Computed values

Within PBEsol, ordered Sn0.5Ge2.5N4 (R-3m) (biaxial ε_∥ = -0.8%, (11-20) plane) is found to have an E_strain of 2.303 meV/atom and a mean in-plane stress σ_∥ (positive = tensile) of -4.135 GPa. ordered Ta0.5Nb0.5N (P-6m2) (biaxial ε_∥ = -1.5%, (0001) plane) was studied in PBEsol, where its electronic DOS in a window of about ±0.2 eV centered on the Fermi energy equals 0.178 states/eV per atom, its avg. Fermi velocity v_F equals 4.342 10⁵ m/s, its E_strain equals 12.11 meV/atom and its mean in-plane stress σ_∥ (positive = tensile) equals -12.36 GPa. Within PBE, AlGa2GdO6 (Cm) (remark: doubtful) is found to have a hole effective mass (harmonic mean over directions) of 1.518 m_0. Within PBEsol, BiCd2O6Ta (R-3) is found to have a computed E_g^dir of 1.915 eV. Within PBE+U, Ca3CrMnO6 (R-3c) is found to have a max. atomic spin moment m_s of 4.240 μB. Within PET-OMat-S (machine-learned potential), BaReO3 (P63/mmc) is found to have an average volume per atom of 15 Å3/atom. Experimentally, unstrained GeO4Zr (I41/a) has a volume of 10.41 Å³/atom (diffraction). Within MS2, GeO4Zr (Pmn21) (biaxial ε_∥ = +1.5%, (100) plane) is found to have an average volume per atom of 11 Å3/atom. When InP (P63mc) is measured, the band gap is 1.42 eV (nanostructure, 300 K, photoluminescence). WZ InP was studied in HSE06, where its computed VBM–CBM gap equals 1.5 eV. rock-salt SrTe (Fm-3m) (biaxial ε_∥ = -1.6%, (001) plane) was studied in PBEsol (remark: without LO-TO splitting), where its highest phonon wavenumber at q = 0 (without LO–TO splitting) equals 135 cm^-1. Within HSE06@PBE, Si2As3PO14 (P1) (+2% biaxial strain in the (001) plane, other dimensions held) is found to have a computed E_g^dir of 4.325 eV. Within r2SCAN, TiS (P63mc) (remark: doubtful: it includes the strain energy of another functional's geometry) is found to have an energy difference ΔE with respect to the R-3m phase of 354.3 meV/atom. δ′-Ti2N (I41/amd) was studied in r2SCAN, where its electronic DOS in a window of about ±0.2 eV centered on the Fermi energy equals 0.425 states/eV per atom. In the lab, Br3CsGe (R3m) shows a highest zone-centre phonon of 160 cm⁻¹ (powder, unpolarised Raman). cubic Br3CsGe was studied in PBEsol (remark: without LO-TO splitting), where its highest phonon wavenumber at q = 0 (without LO–TO splitting) equals 82 cm^-1. O7SbVY2 (Imma) was studied in r2SCAN, where its max. atomic spin moment m_s equals 1.820 μB. La2Co3 (Cmce) (+2% biaxial strain in the (001) plane) was studied in LDA, where its net spin moment equals 0.4 μ_B/atom. In2NP (P-6m2) was studied in PBE+D3(BJ), where its E_f equals 0.7 eV/atom. Mg2Te3Zn (I-4m2) was studied in PET-MAD-S 1.6 (machine-learned potential), where its E_f equals -0.9 eV/atom. Within PBEsol, Ti4NbN5 (C2/m) (+2% biaxial strain in the (010) plane) is found to have an average volume per atom of 10 Å3/atom. Within GFN1-xTB (tight binding), GeSi2N4 (Pm) (-2.4% biaxial strain in the (001) plane) is found to have an average volume per atom of 11 Å3/atom. In experiments on N4Si3 (amorphous), the band gap is 5.0 eV (approximate value). beta-N4Si3 was studied in PBE+D3(BJ), where its computed VBM–CBM gap equals 4.2 eV. Mg2O4SnZn (I4mm) was studied in PBE (remark: doubtful: it includes the strain energy of another functional's geometry), where its E_f equals -1.8 eV/atom. Sb2POCl (P4/nmm) was studied in SevenNet-0 (machine-learned potential), where its average volume per atom equals 22 Å3/atom. Within PBEsol, AsBaFZn (P4/nmm) is found to have an average volume per atom of 21 Å3/atom. FeNaP2S7 (C2) was studied in PBE, where its average volume per atom equals 24 Å3/atom.